CHGNet 0.3.0+D3(BJ) (machine-learned potential) predicts that Ga4Se3S in P3m1 has a volume of 23.0 A^3/atom.
DFT (LDA) predicts that KGeAsCl2 in P-6m2, hexagonal (1.5 GPa) has a volume of 25.9 A^3/atom.
DFT-PBEsol predicts that Ni4TiGeO8 in F-43m, cubic (remark: not the ground state) has a volume of 10.0 A^3/atom.
PET-OMAD-S (machine-learned potential) gives LiAlPCl in R3m, rhombohedral a volume of 21.6 A^3/atom.
AM05 predicts that the sodium copper bromide NaCu2Br3 in Cmcm, orthorhombic has a volume of 27.7 A^3/atom.
MACE-MPA-0 (machine-learned potential) predicts that Mg3S2Se in Immm, orthorhombic has a volume of 18.7 A^3/atom.
PET-OMAD-S (machine-learned potential) gives Pb3S2Se in I4/mmm, tetragonal (under uniaxial strain of +0.5% in the [001] direction) a volume of 26.8 A^3/atom.
PET-OMAD-S (machine-learned potential) predicts that the indium aluminum antimonide InAl2Sb3 in P3m1, trigonal (under uniaxial strain of +1.5% in the [1-100] direction) has a volume of 31.1 A^3/atom.
BLYP predicts that willemite-II silicon nitride (under biaxial strain of +1.5% in the (111) plane) has a volume of 10.3 A^3/atom. When unstrained Si3N4 (P63/m) is measured, the volume is 10.39 Å³/atom (200 K, diffraction).
DFT (LDA) predicts that the indium aluminum oxide InAlO3 in Imma, orthorhombic (9 GPa) has a volume of 9.3 A^3/atom.
DFT-PBE predicts that the tantalum molybdenum nitride TaMoN2 in P-3m1, trigonal (under biaxial strain of +1.6% in the (10-10) plane) has a volume of 10.7 A^3/atom.
DFT-PBE predicts that Ta3Si5 in Pmmm has a volume of 15.5 A^3/atom.